optB88-vdW run on LiZrPtGa (F-43m), +4.5% (001) biaxial strain finished: volume = 16.5 Å³ per atom
HSE06 hybrid DFT run on BaSrZn₃O₅ (Amm2) finished: volume = 14.8 Å³ per atom
PET-OMat-S (machine-learned potential) run on InAl₅N₄Sb₂ (R3) finished: volume = 18.1 Å³ per atom
GGA-PBEsol run on MgZr₃O (Pm-3m) finished: volume = 17.8 Å³ per atom
r2SCAN meta-GGA run on Ir₃Ga₂Al (P4/mmm), -0.75% (001) biaxial strain finished: volume = 13.7 Å³ per atom
r2SCAN meta-GGA run on K₃AgZn₂Se₄ (Cm) finished: volume = 27.4 Å³ per atom
HSE06+D3(BJ) run on hexagonal Sb₂Te (P-3m1), uniaxial [1-100] strain of +0.8% finished: volume = 29.7 Å³ per atom
r2SCAN meta-GGA run on Mg₂Zn₃S₅ (I4/mmm) finished: volume = 16.8 Å³ per atom
PET-OMAD-S+D3(BJ) (machine-learned potential) run on In₃Al₃Sb₂As₄ (P3m1), at p = 4 GPa finished: volume = 25.2 Å³ per atom
r2SCAN+D3(BJ) run on RbCuO₂ (Cmcm) finished: volume = 18.9 Å³ per atom [expt.: volume = 19.50 Å³/atom (diffraction)]
GGA-PBEsol run on La₃ScS₄ (Cmmm) finished: volume = 22.6 Å³ per atom
Stillinger-Weber (force field) run on Zn₅S₄Te (I-4) finished: volume = 21.6 Å³ per atom
GGA-PBEsol run on HgZn₅S₃Se₃ (P3m1) finished: volume = 21.7 Å³ per atom
r2SCAN+SOC run on ZrAgGa (Amm2) finished: volume = 18.3 Å³ per atom
r2SCAN meta-GGA run on CrFe₄Pt (F-43m) finished: volume = 13.2 Å³ per atom
DFT-LDA run on KAgTe (P4/nmm) finished: volume = 27.8 Å³ per atom